Au1 Cu1 Zn1 [I4mm] was studied in r²SCAN, where its resistivity–mean free path product along the worst axis equals 8.01 ×10⁻¹⁶ Ω m².
NaLi3Pb2O6 [C2/m] was studied in r²SCAN, where its electron effective mass m* equals 0.39 m₀.
Within r2SCAN+U, Ba1 Mo2 O14 P3 [Cc] is found to have a μ_0M_s of 0.043 T.
Within r2SCAN shifted to the HSE06 gap, Ag1 Ba1 F6 Ir1 [P312] is found to have a no(589 nm) of 1.60 and a c-axis refractive index at 589 nm of 1.58.
Within r²SCAN, Au1 Sc1 Zn2 [Fm-3m] is found to have a Re(ε) at 633 nm of -0.26 and an ε2 at 633 nm of 21.
Within r²SCAN, In2 Sn2 Y1 [Cmcm] is found to have a DOS at EF with SOC of 0.48 per eV per atom.
Within r²SCAN, Al1 Re3 Y2 [P63/mmc] is found to have a 4d orbital population per Y atom (occupied states) of 2.2, an occupied Y 4d band centre relative to EF of -2.12 eV, a 5d orbital population per Re atom (occupied states) of 6.0, an occupied Re 5d band centre relative to EF of -2.49 eV, a 3p orbital population per Al atom (occupied states) of 2.3 and an occupied Al 3p band centre relative to EF of -3.03 eV.
Ca6 Ga1 Sn2 [P-62m] was studied in r²SCAN, where its average Bader volume of Ca equals 17.4 Å³, its average Bader volume of Ga equals 57.2 Å³ and its average Bader volume of Sn equals 60.2 Å³.
Within r2SCAN+rVV10, Rb1 Sc1 Se4 [P4/nbm] is found to have a mean atomic volume of 26 Å³/atom.
Within r²SCAN, K2 N4 Ti1 U1 [P2/m] is found to have an E_hull of 28 meV atom⁻¹, a cohesive energy Ec of 5.00 eV/atom, a crystallographic density Dx of 5.86 g cm⁻³ and a spin-orbit-corrected formation energy per atom of -1.156 eV/atom.
GaHCl2 [C2/c] was studied in r2SCAN+rVV10, where its mean atomic volume equals 22 Å³/atom. In the lab, it shows a volume of 22.85 Å³/atom (143 K, diffraction).
Within r2SCAN+rVV10, C13H13NOSe [P-1] is found to have an E_hull of 172 meV atom⁻¹, a cohesive energy Ec of 4.94 eV/atom and a crystallographic density Dx of 1.66 g cm⁻³.
Within r²SCAN, Cr2Pt6B [Fm-3m] is found to have a calculated bandgap of 0.0 eV.
Mg6Cu16Si7-type Hf6Ni16Ge7 was studied in r²SCAN, where its 4p orbital population per Ge atom (occupied states) equals 3.3 and its occupied Ge 4p band centre relative to EF equals -4.52 eV.
ScMgZr6 [Amm2] was studied in r²SCAN (remark: metallic, and in good metals electrons carry most of the heat), where its K/G equals 2.09, its longitudinal wave velocity equals 4.95 km s⁻¹, its transverse sound velocity equals 2.68 km s⁻¹, its mean sound velocity vm equals 2.99 km s⁻¹, its Debye temperature θD equals 311 K and its lower limit of lattice thermal conductivity equals 0.70 W/m·K.
Within r²SCAN, SiO2 (silica) [P1] is found to have an E_hull of 7 meV atom⁻¹, a cohesive energy Ec of 6.46 eV/atom and a crystallographic density Dx of 2.25 g cm⁻³. Experiment gives SiO2 (amorphous) a cohesive energy of 1851.5 kJ/mol (298 K, enthalpy of atomisation from thermochemical data). Experiment gives SiO2 (amorphous, fused quartz) a density of 2200 kg/m³ (298 K).